{"formula": "Cs3Sb2I9", "sg": "P-3m1", "xc": "LDA", "unit-cell parameter a [Å]": 8.159, "cell parameter along the c axis [Å]": 10.098, "expt.": "a = 8.42, c = 10.386 Å"}
{"formula": "iridarsenite (iridium diarsenide)", "sg": "P2_1/c", "xc": "PBEsol", "unit-cell parameter a [Å]": 6.062, "lattice parameter b [Å]": 6.078, "cell parameter along the c axis [Å]": 6.171, "β [deg]": 113.15, "expt.": "a = 6.055, b = 6.072, c = 6.159 Å (powder, on the paper's own axes)"}
{"formula": "ErAu", "sg": "Pm-3m", "xc": "revTPSS", "unit-cell parameter a [Å]": 3.518, "expt.": "a = 3.535 Å (CsCl type, 298 K)"}
{"formula": "Nd2Ti2O7", "sg": "P21", "xc": "HSE06+D3", "high-frequency dielectric constant": 4.70}
{"formula": "AlB2-type ZrB2", "sg": "P6/mmm", "xc": "HSEsol", "G (polycrystalline average) [GPa]": 261, "Young's modulus (isotropic average) [GPa]": 588, "isotropic transverse contraction ratio": 0.125, "elastic stiffness c11 [GPa]": 624, "elastic stiffness c12 [GPa]": 55.6, "elastic stiffness c13 [GPa]": 128, "expt.": "shear modulus 225 GPa (ceramic), Young's modulus 495 GPa, Poisson's ratio 0.144 (298 K), C11 567.8 GPa (single crystal, 300 K), C12 56.9 GPa (single crystal, 300 K), C13 121 GPa (hexagonal)"}
{"formula": "monoclinic Na2CdGe2Se6", "sg": "Cc", "xc": "B3LYP", "remark": "it relaxed far from the starting structure", "cell volume per atom [Å^3/atom]": 30.9, "expt.": "volume 27.11 Å³/atom (296 K, diffraction)"}
{"formula": "garnet-type Co3Al2Si3O12", "xc": "r²SCAN0", "cell volume per atom [Å^3/atom]": 9.2, "expt.": "volume 9.40 Å³/atom (diffraction)"}
{"formula": "rocksalt rubidium bromide", "xc": "r²SCAN0", "high-frequency dielectric constant": 2.34, "expt.": "electronic permittivity 2.33 (NaCl structure, square of refractive index)"}